Computed values

[MACE-MPA-0 (machine-learned potential)] CsKPdC2 [P3m1, #156]: c44 = 3.68 GPa, polycrystalline Poisson's ratio ν (Hill average) = 0.327
[r2SCAN meta-GGA] Ca2ScO3 [Immm, #71]: computed band gap E_g = 0.00 eV
[DFT (PBEsol)] MgSc2HfN4 [P2/m, #10], +3% uniaxial strain along [100]: lowest ω_opt(Γ) (< 0 if imaginary) = 111.5 cm-1
[DFT (PBEsol)] post-perovskite magnesium metagermanate [Cmcm, #63], -1% biaxial strain in the (010) plane: E_strain = 2.653 meV atom⁻¹, average in-plane stress (tensile positive) = -4.720 GPa
[r2SCAN meta-GGA] BaSrRhGe [R3m, #160]: density = 4.718 g/cm³, ⟨d_NN⟩ = 2.886 Å, cell parameter a = 4.346 Å, unit cell dimension c = 25.85 Å, average nearest-neighbor distance at the 3-coordinate Rh site = 2.510 Å
[HSE06 hybrid DFT] Ta2MoNi [P4/mmm, #123]: θ_D from elastic constants = 302.1 K
[PBEsol+DMFT] MoTiSe2Te2 [P2/m, #10]: largest long-lived d-shell local moment in the paramagnetic state = 0.648 μB, largest instantaneous d-shell magnetic moment = 1.957 μB, quasiparticle mass renormalisation = 1.398
[HISS] AlN [P42/mnm]: mean atomic volume = 10.7 Å³/atom [observed: AlN (P63mc): volume = 10.43 Å³/atom (diffraction)]
[PET-OMAD-S (machine-learned potential)] HfPbGe2O8 [Cmmm, #65]: mean atomic volume = 11.3 Å³/atom
[PET-OMAD-S (machine-learned potential)] ordered Be2Si0.5Ge0.5 [R-3m, #166] (remark: without LO-TO splitting): highest-frequency Γ mode without LO–TO splitting = 522 cm-1
[r2SCAN meta-GGA] Pb3CdSnS5 [R3m, #160], -0.5% uniaxial strain along [0001]: E_strain = 0.117 meV atom⁻¹, longitudinal stress in uniaxial tension (+) or compression (−) = -0.299 GPa
[PET-OMAD-S (machine-learned potential)] BaNiS3 [P63/mmc]: c11 = 83.84 GPa, c12 = 37.73 GPa, c13 = 27.59 GPa, c33 = 77.44 GPa, c44 = -4.64 GPa